{"formula": "paraelectric antimony sulfoiodide", "xc": "LAK", "average volume per atom [Å³ per atom]": 34, "experiment": "volume = 29.73 Å³/atom (diffraction)"}
{"formula": "spinel zinc ferrite", "xc": "PBEsol, harmonic, on the crystal relaxed again in that", "remark": "without LO-TO splitting", "top zone-centre optical mode [cm^-1]": 628, "experiment": "highest zone-centre phonon = 647 cm⁻¹ (spinel, 300 K, Raman spectroscopy)"}
{"formula": "tetragonal EuPd2Si2", "sg": "#139", "xc": "HSEsol", "remark": "without LO-TO splitting", "top zone-centre optical mode [cm^-1]": 353, "experiment": "highest zone-centre phonon = 339 cm⁻¹ (tetragonal ThCr2Si2-type, single crystal, 300 K, Raman scattering)"}
{"formula": "rutile TiO2", "sg": "P42/mnm", "xc": "vdW-DF3-opt2", "calculated smallest valence-to-conduction band separation at the same k-point [eV]": 1.83, "experiment": "smallest direct gap = 3.2 eV (rutile)"}
{"formula": "scheelite-type lithium gadolinium fluoride", "xc": "vdW-DF2", "a-axis lattice constant [Å]": 5.302, "c-axis lattice parameter [Å]": 11.212}
{"formula": "tetragonal barium peroxide", "sg": "#139", "xc": "r2SCAN+rVV10", "average volume per atom [Å³ per atom]": 16, "experiment": "volume = 16.52 Å³/atom (diffraction)"}
{"formula": "gamma′-trinickel aluminide", "sg": "#221", "xc": "BEEF-vdW", "longitudinal elastic wave velocity [km/s]": 6.24, "shear sound velocity [km/s]": 3.39, "TD [K]": 489, "experiment": "Debye temperature = 360 K (X-ray diffraction)"}
{"formula": "tetragonal lithium aluminate", "sg": "#92", "xc": "r2SCAN0", "calculated bandgap energy [eV]": 7.8}
{"formula": "Pb5S2I6", "sg": "C2/m", "xc": "optB86b-vdW", "average volume per atom [Å³ per atom]": 36, "experiment": "volume = 35.26 Å³/atom (diffraction)"}
{"formula": "monoclinic TlAsSe2", "sg": "#14", "case": "lattice parameters and atomic positions from r2SCAN+rVV10", "xc": "G0W0 from r2SCAN, plus r2SCAN's shift by spin-orbit coupling", "calculated smallest valence-to-conduction band separation at the same k-point [eV]": 1.71}
{"formula": "pyrite-type platinum diantimonide", "xc": "LAK", "longitudinal elastic wave velocity [km/s]": 4.17, "shear sound velocity [km/s]": 2.47, "TD [K]": 279, "experiment": "Debye temperature = 325 K (single crystal, 300 K, calorimetric, approximate, n-type, n = 2.26e18 cm-3 at 77 K, heat capacity)"}
{"formula": "cubic sodium chlorate", "sg": "#198", "xc": "HSEsol", "static dielectric constant ε0": 5, "experiment": "static permittivity = 5.28"}
{"formula": "half-Heusler titanium nickel tin", "xc": "vdW-DF-cx", "a-axis lattice constant [Å]": 5.880, "experiment": "a = 5.931 Å (half-Heusler, synchrotron powder XRD)"}
{"formula": "α-VIr", "xc": "AM05", "spin magnetic moment μS on the vanadium atom [Bohr magnetons]": 0.00}
{"formula": "cubic calcium hexaboride", "sg": "#221", "xc": "vdW-DF-cx", "a-axis lattice constant [Å]": 4.141, "experiment": "a = 4.15 Å (CaB6 type (D21))"}
{"formula": "monoclinic Bi2CdS4", "sg": "#12", "xc": "rVV10", "average volume per atom [Å³ per atom]": 25}
{"formula": "pyrite-type ruthenium diselenide", "case": "with r2SCAN cell and atomic positions", "xc": "PBE0", "calculated bandgap energy [eV]": 1.9, "experiment": "optical gap = 1.0 eV (300 K, direct)"}
{"formula": "2H-gallium(II) sulfide", "xc": "rVV10", "a-axis lattice constant [Å]": 3.654, "c-axis lattice parameter [Å]": 15.527, "experiment": "a = 3.587, c = 15.504 Å (2H hexagonal (beta), X-ray diffraction)"}
{"formula": "bixbyite In2O3", "sg": "Ia-3", "xc": "HSE06+D3", "calculated smallest valence-to-conduction band separation at the same k-point [eV]": 2.76, "experiment": "optical gap = 3.75 eV (undoped)"}
{"formula": "rocksalt zirconium carbide", "xc": "r2SCAN, at 300 K with vibrations", "average volume per atom [Å³ per atom]": 13, "experiment": "volume = 12.98 Å³/atom (298 K, diffraction)"}
{"formula": "orthorhombic lanthanum scandate", "sg": "#62", "xc": "HSE06+D3", "calculated bandgap energy [eV]": 5.9, "experiment": "band gap = 6.0 eV (onset of optical conductivity)"}
{"formula": "Na2O", "sg": "Fm-3m", "xc": "vdW-DF2", "a-axis lattice constant [Å]": 5.596, "experiment": "a = 5.55 Å (295 K)"}
{"formula": "NaCl-type tin telluride", "case": "with r2SCAN cell and atomic positions", "xc": "PBE0", "calculated bandgap energy [eV]": 0.7, "experiment": "band gap = 0.18 eV"}
{"formula": "thenardite (Na2SO4)", "sg": "Fddd", "xc": "B3LYP", "optical dielectric constant": 2.13}